Ga2AlAs3 (Imm2) by DFT (PBE) => a 4.064 Å, cell parameter along the b axis 12.19 Å, cell length c 5.743 Å, mass density 4.568 g/cm3, average nearest-neighbour interatomic distance 2.484 Å
PbSrZrSnO₆ (F4̄3m, cubic) by DFT (r2SCAN) => formation enthalpy -2.58 eV atom⁻¹
Y₂Co₁₂As₇ (P6̄, hexagonal) by DFT (PBE) => formation enthalpy -0.46 eV atom⁻¹
TaNbW2 (P2/m), +1.5% uniaxial strain along [010] by DFT (PBE) => density of states within about 0.2 eV of the Fermi energy 0.723 states/eV per atom, E_strained − E_unstrained 1.854 meV/atom, stress along the uniaxial loading direction (positive for tension) 2.395 GPa
SnGeSb4Se8 (Cm), +3% biaxial strain in the (010) plane by DFT (PBEsol) => maximum first-shell bond length around antimony 3.378 Å, strain perpendicular to the (010) plane -0.405 %
VNbO₄ (Cmmm, orthorhombic) by DFT (PBE) => a 6.624 Å, cell parameter along the b axis 6.731 Å, cell length c 3.002 Å, mass density 5.158 g/cm3, average nearest-neighbour interatomic distance 2.000 Å, minimum first-shell distance around V 1.990 Å
Ni₃Al₄ (C2/m, monoclinic), -1% [010] uniaxial strain by DFT (PBEsol) => cell volume per atom 14.0 Å³ per atom
Sn4Si4C5Ge3 (P3m1), -2.4% biaxial strain in the (0001) plane by rev-vdW-DF2 => a 3.364 Å, cell length c 27.17 Å, mass density 5.395 g/cm3, average nearest-neighbour interatomic distance 2.088 Å, minimum first-shell distance around Sn 2.122 Å, maximum first-shell bond length around tin 2.439 Å
AlB2-type TaB2 (P6/mmm) by DFT (PBEsol) => bulk modulus 319 GPa; vs experimental value: bulk modulus 336.3 GPa (AlB2-type hexagonal, powder, equation of state from high-pressure X-ray diffraction)
θ-Ni2Si (P63/mmc), at 6 GPa by DFT-LDA => cell volume per atom 10.1 Å³ per atom; vs experimental value: Ni2Si (P63/mmc) at ambient pressure: volume 10.22 Å³/atom (diffraction)
rock-salt lead telluride by hybrid DFT (HSE06) => calculated lowest direct bandgap 1.012 eV; vs experimental value: smallest direct gap 0.32 eV (rocksalt, 300 K)
zinc-blende copper iodide by DFT (PBE) => bulk modulus 39 GPa; vs experimental value: bulk modulus 35.5 GPa